Cd4PTe2Br (Pmm2), +0.8% uniaxial strain along [100]
functional: GGA-PBE
remark: doubtful: the gap is so narrow that the bands may be inverted
hole mass (harmonic mean over directions): 0.334 m_e

wurtzite gallium arsenide, (10-10) plane strained biaxially by +2%, remaining dimensions unchanged
functional: GGA-PBE
remark: without LO-TO splitting
top optical phonon: 247 cm-1
measured: GaAs (P63mc): highest zone-centre phonon 267 cm⁻¹ (nanostructure, Raman scattering at room temperature)

B1 Ge1 Li1 O4 (I-4)
functional: GGA-PBEsol
static permittivity: 6.6
measured: static permittivity 6.28 (polycrystal, 97% dense, Hakki-Coleman microwave resonator)

tetratantalum hafnium pentacarbide (HfTa4C5) (R-3m)
functional: PET-OMAD-S (machine-learned potential)
lowest optical phonon at the zone centre (negative if imaginary): 77.90 cm⁻¹

tellurium (Te) (Pm-3m), uniaxial strain ε = -1% along [110]
functional: WC+SOC
density of states within about 0.2 eV of the Fermi level: 0.579 states/eV per atom
mean Fermi velocity: 14.19 10⁵ m/s

Au1 Ni1 Pd1 Sn1 (P3m1), under biaxial strain of -2% in the (11-20) plane
functional: GGA-PBEsol
strain normal to the (11-20) plane: 3.176 %

ordered Pt2Ge1.5Si1.5 (Pm), sheared by +4.5% between the [100] and [001] axes
functional: GGA-PBEsol
density of states within about 0.4 eV of the Fermi level: 0.255 states/eV per atom
energy relative to the unstrained cell: 10.34 meV/atom
shear stress: 4.390 GPa

Al6 As1 P4 Sb1 (Pm)
functional: GGA-PBEsol
energy of formation: -0.44 eV/atom

Al1 P3 Sb2 (P-6m2)
functional: MACE-MPA-0 (machine-learned potential)
elastic constant C11: 44.00 GPa
elastic constant C12: 65.39 GPa
elastic constant C13: 32.13 GPa
elastic constant C33: 69.69 GPa
elastic constant C44: 11.48 GPa

Ni4GeSi3 (R3), -1.5% biaxial strain in the (10-10) plane
functional: GGA-PBE
volume: 11.8 Å³/atom

Cs5NaSe3 (P-62m), on the lattice of Rb5NaSe3
functional: GGA-PBEsol
mean distance to the nearest neighbour: 3.150 Å
mean distance from the Cs site to its first shell of neighbours: 3.580 Å

Nb3WSi2 (C2)
functional: AM05
density of states within about 0.4 eV of the Fermi level: 0.717 states/eV per atom